- SrGaB₂O₆ in R3̄, rhombohedral: r2SCAN+D4 cell volume per atom 11.2 Å³ per atom
- hexagonal zinc telluride in P6₃mc, hexagonal: PET-MAD-S 1.6 (machine-learned potential) cell volume per atom 28.5 Å³ per atom; vs expt.: volume = 27.59 Å³/atom (diffraction)
- CuY₃N₂S₂ in P4̄m2, tetragonal: LAK cell volume per atom 21.1 Å³ per atom
- Y2ZnSi2 in Immm: GGA-PBEsol cell volume per atom 19.6 Å³ per atom
- MgSn3Se4 in Cmmm: r2SCAN-L cell volume per atom 25.9 Å³ per atom
- B27 titanium monosilicide, biaxial ε_∥ = -1%, (001) plane: BEEF-vdW cell volume per atom 14.6 Å³ per atom
- SrCuSeF in P4/nmm, tetragonal, uniaxial [110] strain of -1%: PET-OMAD-S (machine-learned potential) cell volume per atom 17.5 Å³ per atom; vs expt.: unstrained SrCuSeF (P4/nmm): volume = 18.25 Å³/atom (diffraction)
- HgS (mercury sulfide) in C2, monoclinic: SCAN+rVV10 cell volume per atom 24.5 Å³ per atom; vs expt.: HgS (F-43m): volume = 25.05 Å³/atom (diffraction)
- PS₂ in P2₁, monoclinic: HSE06+D3(BJ) cell volume per atom 20.7 Å³ per atom
- In4P3Sb in Amm2, +0.75% biaxial strain in the (100) plane: LDA cell volume per atom 27.3 Å³ per atom
- SrS (strontium sulfide) in P6₃/mmc, hexagonal: r²SCAN cell volume per atom 27.9 Å³ per atom; vs expt.: SrS (Fm-3m): volume = 27.26 Å³/atom (diffraction)
- B1 strontium oxide, uniaxial [110] strain of -0.5%: LDA cell volume per atom 16.3 Å³ per atom; vs expt.: unstrained SrO (Fm-3m): volume = 14.99 Å³/atom (diffraction)
- Zn-Cu-Ag compound ZnCuAg₄ in C2/m, monoclinic: r²SCAN cell volume per atom 15.8 Å³ per atom
- Ca₃W₂N₆ (calcium tungsten nitride) in I4/mmm, tetragonal: GGA-PBEsol cell volume per atom 13.3 Å³ per atom
- BaInZn₂Ge (barium indium zinc germanide) in Imm2, orthorhombic: SevenNet-l3i5 (machine-learned potential) cell volume per atom 24.3 Å³ per atom
- AgSbSe in Pnma, orthorhombic: SOGGA cell volume per atom 28.0 Å³ per atom